DFT results

[r2SCAN meta-GGA] Sr7H12Br2 (space group P-6) (remark: without LO-TO splitting): highest phonon wavenumber at q = 0 (without LO–TO splitting) = 1067 cm-1
[r²SCAN+rVV10] thallium aluminum sulfide (TlAlS2) (space group C2/c) (remark: without LO-TO splitting): highest phonon wavenumber at q = 0 (without LO–TO splitting) = 499 cm-1
[r2SCAN meta-GGA] lithium fluoroborate (space group P21) (remark: without LO-TO splitting): highest phonon wavenumber at q = 0 (without LO–TO splitting) = 1157 cm-1
[r2SCAN meta-GGA] silver(I) iodide (space group Fm-3m) (remark: without LO-TO splitting): highest phonon wavenumber at q = 0 (without LO–TO splitting) = 58 cm-1 [experiment: AgI (P63mc): highest zone-centre phonon = 112 cm⁻¹ (nanostructure, Raman scattering)]